Simulation summary

[revPBE0] CsPS3 in Immm, #71: calculated smallest direct gap = 3.870 eV
[HISS] Cd3S2Te in R3m, #160: calculated smallest direct gap = 1.155 eV
[TASK] barium calcium selenide Ba3CaSe4 in P4/mmm, #123, uniaxially strained by -4.5% along [110], zero transverse strain: calculated smallest direct gap = 3.110 eV
[vdW-DF-cx] PoGa2S4 in I4/m, #87: calculated smallest direct gap = 1.843 eV
[DSH+SOC] PbCdSn2Se4 in C2/m, -1.5% biaxial strain in the (010) plane: calculated smallest direct gap = 0.631 eV
[MS0] tin silicide SnSi3 in P-4m2, #115: calculated smallest direct gap = 1.047 eV
[HSE06 hybrid DFT] Ga2SeTe2 in Cc: calculated smallest direct gap = 2.034 eV; vs lab value: Ga2SeTe2 (defect zincblende, vacancies without long-range order, F-43m): band gap 1.27 eV (optical transmission and reflectance)
[r2SCANh] magnesium silver telluride MgAg2Te2 in P-3m1, #164: calculated smallest direct gap = 1.655 eV
[DFT (PBEsol)] wurtzite AlN, (11-20) plane strained biaxially by -2.4%, remaining dimensions unchanged: calculated smallest direct gap = 4.418 eV; vs lab value: unstrained AlN (wurtzite, P63mc): band gap 6.2 eV (300 K, direct)
[DD-RSH-CAM] strontium tin vanadium oxide SrSnV2O8 in P-3m1, #164, under biaxial strain of -1.5% in the (11-20) plane: calculated smallest direct gap = 6.976 eV
[DFT (PBEsol)] rubidium tin arsenide RbSnAs in R3m, #160, lattice parameters set to KSnAs values: calculated smallest direct gap = 0.459 eV
[HSE06@PBE] NaCl-type BaTe, under biaxial strain of +1.5% in the (110) plane: calculated smallest direct gap = 2.541 eV
[HSE06 hybrid DFT] antiperovskite Sr3NSb in Pm-3m, #221, under biaxial strain of -1% in the (001) plane: calculated smallest direct gap = 0.896 eV; vs lab value: Sr3NSb (Pm-3m): optical gap 1.15 eV (at an unstated temperature, by diffuse reflectance, on a powder)
[PBE0-1/3] magnesium zinc nitride Mg2ZnN2 in I4/mmm, #139: calculated smallest direct gap = 2.717 eV
[B1WC] Mg4STe3 in Amm2, #38: calculated smallest direct gap = 2.512 eV
[QSGW] rutile SnO2, (100) plane strained biaxially by +1.5%, remaining dimensions unchanged: calculated smallest direct gap = 3.460 eV; vs lab value: unstrained SnO2 (rutile, P42/mnm): band gap 3.8 eV (powder, UV-vis-NIR diffuse reflectance)
[DD-r2SCANH] Li2ScTlS2Se2 in P1, #1, uniaxially strained by -2.25% along [010], zero transverse strain: calculated smallest direct gap = 3.341 eV
[DFT-LDA] yttrium scandium indium nitride Y3Sc2InN6 in P4/mmm, #123 (remark: doubtful: the gap is so narrow that the bands may be crossed or inverted): calculated smallest direct gap = 0.133 eV
[r2SCAN+D3(BJ)] Ca4AsSbO in I4mm, -0.8% biaxial strain in the (100) plane: calculated smallest direct gap = 1.601 eV
[r2SCAN0] lead zinc oxide PbZn3O4 in P-4m2, #115: calculated smallest direct gap = 3.134 eV
[HSE06 hybrid DFT] MgLa2SiO6 in R-3, #148: calculated smallest direct gap = 5.616 eV, hole mass (harmonic mean over directions) = 1.709 m_e
[WC] SrCuSeF in P4/nmm, #129, uniaxial strain ∥ [110]: +1%: calculated smallest direct gap = 1.050 eV; vs lab value: SrCuSeF (P4/nmm): optical gap 2.8 eV (at an unstated temperature, by optical transmission, on a film)
[LC-ωPBE] molybdenum sulfide MoS3 in P63, #173: calculated smallest direct gap = 5.808 eV
[r2SCAN meta-GGA] Cd4HgS4Te in Imm2, +2% biaxial strain in the (001) plane, other dimensions held: calculated smallest direct gap = 0.613 eV
[MS-B86bl] LaLu3N2Se2F2 in Cm, -0.5% biaxial strain in the (010) plane: calculated smallest direct gap = 2.173 eV
[PBE0-1/3] Ba2SeH2 in P-3m1, #164: calculated smallest direct gap = 4.582 eV
[DD-r2SCANH] rubidium actinium selenide RbAcSe2 in P63/mmc, #194: calculated smallest direct gap = 4.395 eV
[HSE06+D3] tin fluoride SnF3 in C2/m, #12: calculated smallest direct gap = 3.255 eV
[r2SCAN meta-GGA] rubidium lead iridium hydride RbPbIrH6 in P3m1, #156, lattice parameters set to CsPbIrH6 values: calculated smallest direct gap = 2.435 eV
[GLLB-SC] scandium aluminum nitride ScAlN2 in P4/nmm, #129, under an applied pressure of 4.5 GPa: calculated smallest direct gap = 1.560 eV
[evGW0@PBEsol] scandium aluminum nitride Sc2AlN3 in P-3m1, #164, under biaxial strain of -0.5% in the (0001) plane: calculated smallest direct gap = 3.147 eV
[PBEsol+U] cesium lanthanum sulfide CsLaS2 in R-3m, #166, lattice parameters set to CsErS2 values: calculated smallest direct gap = 1.988 eV